Computed values

black As, sheet, 1L
functional: DFT (LDA)
electron affinity χ: 4.09 eV

GaS (#166), sheet, 3L
functional: HSE06@PBE
calculated smallest direct gap: 2.835 eV
expt.: GaS (3-layer polytype, R-3m): band gap 2.55 eV (film, room-temperature photoluminescence)

Sn4Pt(001) (#68), d_slab = 12.8 Å
functional: DFT-PBEsol
work function: 4.31 eV
expt.: Sn4Pt (orthorhombic Sn4Pt, Ccce): work function 4.7 eV (film, (010) face, photoemission secondary electron cut-off)

ordered Ga0.6Al0.4P0.8As0.2 (#8)
functional: MACE-MPA-0 (machine-learned potential)
remark: without LO-TO splitting
highest optical phonon frequency at Γ: 419 cm⁻¹

AuAg3, (111) film, roughly 9 angstroms thick
functional: DFT-PBEsol
work function: 4.74 eV

WCu2P2Cl2, neutral vacancy on the Cl sublattice (VCl) in a sheet, calculated in a cell of 28 atoms
functional: DFT-PBEsol
net spin magnetization integrated over the cell: 1 μB
max. atomic spin moment ms: 0.261 μB

ordered Mg0.5Zn0.5O(100) (#31), d_slab = 8.2 Å
functional: DFT-PBEsol
mean NN distance: 1.923 angstrom
extent of the slab's atomic coordinates along the surface normal: 6.554 angstrom
minimum distance between any two atoms: 1.868 angstrom

SnAuLi2 (#216)
functional: DFT-PBEsol
length of lattice vector a: 6.437 angstrom
mass density: 8.209 g/cm³
mean NN distance: 2.787 angstrom
minimum distance between any two atoms: 2.787 angstrom
expt.: a = 6.438 Å (diffraction)

ordered Si1.5Ge0.5C (#119), Sb replacing Si (SbSi) (next to 4 C), site fraction 1/15
functional: DFT-PBEsol
near-Fermi-level density of states (DOS, window half-width ≈ 0.4 eV): 0.243 states/eV per atom

ZrN (P63/mmc), Bi substituting for Zr, 1 in 18
functional: DFT (r2SCAN)
ΔE_sub: 6.97 eV

AlInO3(10-10) (#194), d_slab = 5.6 Å
functional: PET-OMAD-S (machine-learned potential)
surface energy σ: 0.95 J m⁻²

FeNi, (001) film, ~9 Å slab cut parallel to {110} of the cubic parent structure, with Ru occupying the outermost Fe sites
functional: DFT (LDA)
magnetic moment per atom: 1.27 μB/atom